DFT results

At the a search for hops corrected in HSE06 (with a learned potential, which alone relaxed some or all structures) level, pyrochlore Pt$_2$In$_2$O$_7$ shows a copper interstitial migration energy along the most favorable pathway (HSE06) of 1.98 eV.
According to the study of a defect (r²SCAN, against HSE06's band edges), interstitial argon in danburite (CaSi$_2$B$_2$O$_8$) has an E$_{form}$ (mid-gap Fermi level, growth conditions favoring the defect) of 3.62 eV and an interstitial E$_f$ at E$_F$ = E$_g$/2 (elemental chemical potential) of 3.62 eV.
At the r²SCAN level, a (1 0 0)-oriented surface of tetragonal perovskite strontium tin oxide (on: cation) shows an adsorption energy for CO bound to a cationic metal or metalloid centre of -0.27 eV.
At the r²SCAN level, PrPt5 [P6/mmm] shows a ΔE$_f$ of -0.78 eV per atom.
At the r²SCAN level, orthorhombic LiAg$_3$O$_2$ [Ibam] shows a bulk modulus of 80 GPa.
According to r²SCAN, the (130) surface of BaNiAl4 [Cmcm] (no spin) (remark: perhaps lowered by a distortion) has an E$_{surf}$ of 0.65 J/m².
At the r²SCAN+rVV10 level, tetragonal Ga$_2$BiAs [P$\bar{4}$m2] shows a magnetic moment per atom of 0.00 Bohr magnetons per atom.
At the r²SCANh level, triclinic Cd$_8$Ga$_7$AlP$_8$S$_8$ [P1] shows a volume of 22.4 Å³ per atom.
According to HSE, CrIr7N16 [P1] has a calculated band gap of 0.00 eV.
According to r²SCAN, a (1 0 1)-oriented surface of bct triiron boride (slab: large) has an E$_{ad}$ of S using r²SCAN of -2.90 eV.
At the GGA-PBEsol level, Zr2CoCuSn2 [P-4m2] shows a calculated density of 7.93 g/cc and a formation energy with respect to competing phases of -59 meV atom⁻¹.
According to r²SCAN+rVV10, cubic gallium(III) antimonide (spin-restricted) has a ΔE$_f$ of -0.21 eV per atom. In the lab, GaSb (F-43m) shows a formation enthalpy of -41.8 kJ/mol, or -0.217 eV/atom (298 K).
At the r²SCAN level, hexagonal Ti$_3$FeNi$_{12}$ [P$\bar{6}$m2] shows a bulk modulus of 213 GPa.
According to r²SCAN+rVV10, rhombohedral RbSmS$_2$ [R$\bar{3}$m] has a volume of 28.2 Å³ per atom. As measured, RbSmS2 (R-3m) has a volume of 28.34 Å³/atom (293 K, diffraction).
At the r²SCAN+rVV10 level, imiterite (Ag$_2$HgS$_2$) [P2$_1$/c] shows a ΔE$_f$ of -0.17 eV per atom.
According to r²SCAN, BaCdSn3 [I4mm] has a bulk modulus of 43 GPa.
According to r²SCAN, orthorhombic MnIr$_2$ [Cmcm] has a Wulff-averaged surface energy of 2.44 J/m², a Wulff shape flatness of 1.04, a degree of elongation of the equilibrium particle shape of 1.02, an equilibrium crystal shape (ECS) sphericity Ψ of 0.93 and a ΔE$_f$ (5 nm particle) of -0.041 eV per atom.
At the RPBE level, a (2 0 1)-oriented surface of monoclinic Zr$_4$N$_5$ [C2/m] (slab: large) shows a RPBE ΔE$_{ads}$(*H) of -0.39 eV.
At the r²SCAN level, cubic MgPtBi [F$\bar{4}$3m] shows a magnetic moment per atom of 0.00 Bohr magnetons per atom.
At the HSE06+D3 level, orthorhombic CuScSnS$_3$ [Cmc2$_1$] shows a magnetic moment per atom of 0.00 Bohr magnetons per atom.
At the r²SCAN level, the (100) surface of V8N [P42/mnm] shows an E$_{surf}$ of 2.93 J/m².
At the r²SCAN level, tetragonal BiCu$_3$Se$_4$ [I$\bar{4}$2m] shows a calculated density of 6.37 g/cc, a formation energy with respect to competing phases of 38 meV atom⁻¹, an atomisation energy per atom of 3.24 eV per atom and a total density of states (TDOS) at E$_F$ of 0.56 per eV per atom.
At the r²SCAN level, orthorhombic CuAg$_{24}$Sn$_7$ [Imm2] shows a bulk modulus of 91 GPa.
At the r²SCAN+DMFT at 600 K with a fixed double counting, paramagnetic level, Heusler Rh2MnSn [Fm-3m] (double counting: fixed, kelvin: 600) shows a gap in the paramagnetic DMFT spectral function of 0.0 eV, a maximum persistent local magnetic moment along one axis in the paramagnetic state (DMFT) of 3.98 μB and a max. local √⟨m_z²⟩ (DMFT) of 4.08 μB.
According to r²SCAN, full-Heusler Ru$_2$MnSn has a minimum site-exchange energy of two unlike atoms of 1.11 eV.
According to r²SCAN, hexagonal TiCuIn [P6$_3$/mmc] has a volume of 16.7 Å³ per atom.
At the r²SCAN level, tetragonal FeCo$_2$ [P4/mmm] shows a site magnetic moment (max.) of 3.01 μB, a volume magnetization μ$_{0M}$ of 2.30 T, an absolute DOS spin polarization at E$_F$ of 62 % and an E(lowest non-FM order) − E(FM) of 219 meV per magnetic atom.
At the r²SCAN level, orthorhombic strontium thioaluminate [Cccm] shows an electron density-of-states effective mass of 1.04 m_0, a hole DOS mass of 3.01 m_0, a minimum energy separation to the next conduction band for states near the CBM of 0.20 eV, a minimum directional electron effective mass of 0.52 m_0, an effective electron mass m$_n$* in the direction of largest mass of 1.91 m_0 and an energy separation between the CBM and the opposite-spin conduction band edge of 0.00 eV.
According to r²SCAN+U+rVV10, trigonal nickel(II) hexachlorostannate(IV) [P$\bar{3}$1c] has a rigidity modulus of 12 GPa and an E-modulus of 31 GPa.
At the r²SCAN, quasi-harmonic to first order level, ε-Cu3Sn [Pmmn] shows an average linear CTE at 300 K (r2SCAN) of 19.3 ppm/°C, an average Grüneisen parameter at 300 K (r2SCAN) of 2.43 and an α$_V$ B$_T$ (300 K, r²SCAN) of 6.92 MPa/K. When it is measured, the linear thermal expansion coefficient is 19 10⁻⁶/K (orthorhombic Cu3Ti type).
At the r²SCANh level, monoclinic Na$_{15}$Ba$_{12}$RhAs$_{16}$ [Cm] shows a calculated band gap of 0.38 eV.
At the r²SCAN level, monoclinic FeRh$_6$B$_3$ [Cm] shows a site magnetic moment (max.) of 3.08 μB, a volume magnetization μ$_{0M}$ of 0.50 T, an absolute DOS spin polarization at E$_F$ of 28 % and an E(lowest non-FM order) − E(FM) of 37 meV per magnetic atom. As measured, FeRh6B3 (alloy, P63mc) has a saturation moment per atom of 0.36 μB (magnetisation measurement).